{"compound": "tetragonal ScZrSi2Sb2", "space_group": "P4mm", "method": "HSE", "volume [Å³/atom]": 20.3}
{"compound": "trigonal rubidium lithium scandium phosphide RbLi2ScP2", "space_group": "P-3m1", "method": "GGA-PBEsol", "volume [Å³/atom]": 20.3}
{"compound": "tetragonal MgPt intermetallic", "space_group": "P4/mmm", "method": "SCAN", "volume [Å³/atom]": 14.9}
{"compound": "Mg3GaN", "space_group": "Pm-3m", "method": "GGA-PBEsol", "volume [Å³/atom]": 15.5}
{"compound": "hexagonal magnesium molybdenum nitride MgMoN2", "space_group": "P63/mmc", "system": "(0001)-plane biaxial strain: +3%", "method": "GGA-PBEsol", "volume [Å³/atom]": 10.0, "experiment": "unstrained MgMoN2 (P63/mmc): volume 9.68 Å³/atom (298 K, diffraction)"}
{"compound": "chalcopyrite CuBSe2", "space_group": "I-42d", "method": "r²SCAN", "volume [Å³/atom]": 16.9}
{"compound": "rhombohedral Ge3Si11", "space_group": "R3m", "system": "+2.4% uniaxial deformation along [1-100]", "method": "GGA-PBEsol", "volume [Å³/atom]": 20.8}
{"compound": "orthorhombic barium calcium beryllium antimonide BaCaBeSb2", "space_group": "Cmc21", "method": "r²SCAN", "volume [Å³/atom]": 30.1}